DFT results

scandium disilicide [Cmcm, #63] by DFT (LDA) -> average volume per atom 15.8 Å3/atom; vs measured: ScSi2 (P6/mmm): volume = 14.97 Å³/atom (diffraction)
Sc$_{4}$ZrZn$_{5}$ [P4/mmm, #123] by rev-vdW-DF2 -> calculated bandgap 0.00 eV
TaFeN$_{4}$ [P2$_{1}$2$_{1}$2, #18] by PET-OMat-S (machine-learned potential) (remark: without LO-TO splitting) -> top zone-centre optical mode 976 cm^-1
Au$_{3}$Sn$_{4}$ [R$\bar{3}$m, #166] by DFT (LDA) (remark: doubtful: it includes the strain energy of another functional's geometry) -> formation energy per atom -0.11 eV atom⁻¹
Cd2Al2SiGeO8F2 [C2], -1.6% uniaxial strain along [010] by DFT-r2SCAN -> strain-induced change in total energy 2.251 meV/atom, uniaxial stress σ (positive in tension) -4.128 GPa
K$_{2}$PdF$_{3}$Cl [Amm2, #38] by LMBJ (remark: doubtful) -> CBM effective mass 4.63 m_0
ordered In$_{0.5}$Al$_{0.5}$S [Cm, #8] by PET-OMAD-S (machine-learned potential) -> bulk elastic modulus 24 GPa
nickel monosilicide [Pmmn, #59], shear strain of +2.4% between the [100] and [001] directions by vdW-DF-cx -> average DOS within approximately ±0.2 eV of the Fermi level 0.278 states/eV per atom, average electron speed at the Fermi level 5.846 10⁵ m/s
Ti$_{6}$NbAl$_{5}$ [P2/m, #10] by DFT-r2SCAN -> average volume per atom 16.3 Å3/atom
HfScIr$_{2}$ [Fm$\bar{3}$m, #225] by DFT-r2SCAN -> calculated bandgap 0.00 eV
TaMnAl$_{2}$ [P4/mmm, #123] by PET-OMat-S (machine-learned potential) -> Hill shear modulus 80.99 GPa, VRH-averaged elastic modulus E 202.4 GPa, elastic tensor component C$_{11}$ 302.9 GPa, elastic tensor component C$_{12}$ 48.88 GPa, elastic tensor component C$_{13}$ 93.46 GPa, elastic tensor component C$_{33}$ 163.6 GPa
MgHg$_{2}$SSe$_{2}$ [Cmc2$_{1}$, #36] by DFT-PBEsol -> formation energy per atom -0.55 eV atom⁻¹
tantalum monoxide [P4/nmm, #129] by DFT-HSE06 (remark: doubtful: it includes the strain energy of another functional's geometry) -> formation energy per atom -1.70 eV atom⁻¹
wolframite-type scandium tantalate [P2/c, #13] by DFT-HSE06 -> lattice parameter along the a axis 4.808 Å, length of lattice vector b 5.693 Å, c lattice constant 5.116 Å, crystallographic density D$_{x}$ 6.877 g/cm³, avg. NN distance r$_{NN}$ 1.953 Å
SiH3F [P21/c] by DD-r²SCANH -> calculated minimum direct energy gap 10.56 eV
TiZr2C2 [Immm] by r²SCAN+SOC -> average DOS within approximately ±0.2 eV of the Fermi level 0.498 states/eV per atom